PBEsol predicts that B2 CoAl in #221 has a mean atomic volume of 11 Å³/atom.

SevenNet-0 (machine-learned potential) gives Hf2SnSiO8 in #47 a mean atomic volume of 12 Å³/atom.

PBEsol gives the Sr-Ga compound SrGa2 in #191 (uniaxial [1-100] strain of -4.5%, laterally clamped) (remark: without LO-TO splitting) a highest optical phonon frequency at Γ of 256 cm-1.

PBEsol predicts that the Y-Sc compound YSc in #187 (+1.5% [0001] uniaxial strain) has a density of states N(E) averaged over approximately E_F ± 0.2 eV of 1.976 states/eV per atom, a mean Fermi speed of 2.486 10⁵ m/s, an E_strain of 1.861 meV/atom and a longitudinal stress in uniaxial tension (+) or compression (−) of 1.196 GPa.

PBEsol gives the Fe-Co-Pd-Ni compound Fe3CoPdNi in #38 (-1.5% [001] uniaxial strain) a density of states N(E) averaged over approximately E_F ± 0.2 eV of 0.865 states/eV per atom, a spin polarisation near the Fermi level of -50.35 %, a maximum site-projected spin moment of 2.765 μB, an E_strain of 0.898 meV/atom and a longitudinal stress in uniaxial tension (+) or compression (−) of -1.637 GPa.

PBE predicts that Pb2ZrTiO6 (lead zirconium titanium oxide) in #160 has a calculated band gap of 2.6 eV.

r2SCAN predicts that B2 TiRu in #221 (at a pressure of 1.5 GPa) has a density of states N(E) averaged over approximately E_F ± 0.2 eV of 0.226 states/eV per atom and a mean Fermi speed of 7.492 10⁵ m/s.

PBE predicts that Cr2PI in #31 (+1% [001] uniaxial strain) has a total magnetic moment per atom of 0.0 μB/atom.

r2SCAN predicts that beta-Si3N4 in P63/m has an ε_∞ (isotropic average) of 4.019. In the lab, it shows an electronic permittivity of 4.

PET-MAD-S 1.6 (machine-learned potential) predicts that SrCd2S3 (strontium cadmium sulfide) in #65 has a formation energy from the elements of -1.1 eV/atom.

PBE+D3(BJ) predicts that Cs5LiS6 (cesium lithium sulfide) in #38 has a calculated minimum vertical band gap of 1.464 eV.

HSE06@PBE predicts that SrBaHf2O6 in P4/mmm (-1.5% uniaxial strain along [110]) has a calculated minimum vertical band gap of 5.581 eV.

MACE-MPA-0 (machine-learned potential) predicts that NaLiSbNbS6 in #146 has a mean atomic volume of 25 Å³/atom.

PBE gives ScYAlInO6 in #146 a density of 4.685 g/cm^3, an average nearest-neighbor distance ⟨d_NN⟩ of 2.027 Å, a lattice constant a of 5.436 Å, a lattice parameter c of 15.44 Å and an average Y-site bond length (6 nearest neighbors) of 2.264 Å.

SevenNet-l3i5 (machine-learned potential) gives PtCo3SiGe3 in #6 a mean atomic volume of 14 Å³/atom.

HSE06@PBE gives KTlTeCl6 in #131 (at a pressure of 4.5 GPa) a calculated minimum vertical band gap of 3.011 eV.

HSE06@PBE predicts that tetragonal TlInTe2 ([100]–[001] shear strain: +4.5%) has a calculated minimum vertical band gap of 1.133 eV.

PBEsol gives a two-dimensional crystal of TiSnSe4 (titanium tin selenide) a vacuum work function of 5.7 eV.

r²SCAN+rVV10 predicts that SnGe5Se2Te4 in #8 (remark: doubtful) has a conduction-band effective mass of 0.23 mₑ.

LDA predicts that NbW2ReTe8 (niobium tungsten rhenium telluride) in #25 has a calculated band gap of 0.6 eV.

PBE gives 3C-SiC in #216 (-0.5% isotropic strain within the (001) plane) a lowest zone-centre optic mode frequency (negative when imaginary) of 780.3 cm-1, an ε_∞ (isotropic average) of 6.985, a directionally averaged long-wavelength refractive index of 2.643 and a signed birefringence (n_ε − n_ω) of 0.008. Experiment gives unstrained SiC (3C, F-43m) an electronic permittivity of 6.38 (298 K). Experiment gives unstrained SiC (cubic, F-43m) a refractive index of 2.65 (at 589 nm). Experiment gives unstrained SiC (moissanite, P63mc) a size of the birefringence of 0.043 (synthetic).

LAK gives MnWSb2 (manganese tungsten antimonide) in #164 (at a pressure of 3 GPa) a total magnetic moment per atom of 0.9 μB/atom.

PBE gives Cu2InGaSe4 (copper indium gallium selenide) in #82 (-1.5% isotropic strain within the (100) plane) an E_strain of 2.080 meV/atom and a mean biaxial stress (tension positive) of -0.930 GPa.

r2SCAN predicts that Ga2Al2N3Sb in #6 (remark: without LO-TO splitting) has a highest optical phonon frequency at Γ of 836 cm-1.